First-principles data

crystal; space group; case; method; computed E_g [eV]; observed
ilmenite TiFeO3; R-3, No. 148; -; PBE; 0.0; -
Ge2Sn3SiN8; Cm, No. 8; -; PBE; 0.4; -
Ag4GeCS6; Cm, No. 8; -; LDA; 0.6; -
Bi2InSbTe6; Pm, No. 6; two-dimensional (2D) nanosheet, 1 ML; HSE06; 0.7; -
ZrS2 (zirconium disulfide); P-3m1, No. 164; two-dimensional (2D) nanosheet, thickness of 5 layers; PBEsol; 0.8; bulk ZrS2 (C6, P-3m1): band gap 1.68 eV (indirect)
TiMoGe2Si2 (100) surface; C2, No. 5; slab thickness = 8.4 Å; optB86b-vdW; 0.0; -
ZrNiSi2; Pmn21, No. 31; -; PW91; 0.0; -
ordered Cd0.5Zn0.5Se (11-20) surface; R3m, No. 160; slab thickness = 6.2 Å; r2SCAN; 2.1; bulk Cd0.5Zn0.5Se (alloy, F-43m): band gap 2.1 eV (experimental value quoted from Adachi's 2009 compilation)
hcp Re; P63/mmc; (11-20) surface, 4.1 Å film; r2SCAN; 0.0; bulk Re (P63/mmc): band gap 0 eV (a metal, no gap)
β-germanium nitride (0001) surface; -; slab thickness = 4.7 Å; HSE06@PBE; 1.3; -
ordered Sn0.25Si0.25Ge0.5 (110) surface; I-42d, No. 122; 4.2-Å-thick slab passivated with hydrogen; PBE; 1.8; -
LiRuIn2 (110) surface; Fm-3m, No. 225; slab thickness = 11.4 Å; PBEsol; 0.0; -